| formula | space group | case | theory | remark | volume [Å³/atom] | experiment |
|---|---|---|---|---|---|---|
| R-phase NiTi | P-3 | -0.5% uniaxial strain along [0001] | HSE06 | doubtful: the cell may not be fully relaxed | 13.3 | unstrained NiTi (P-3): volume = 13.66 Å³/atom (diffraction) |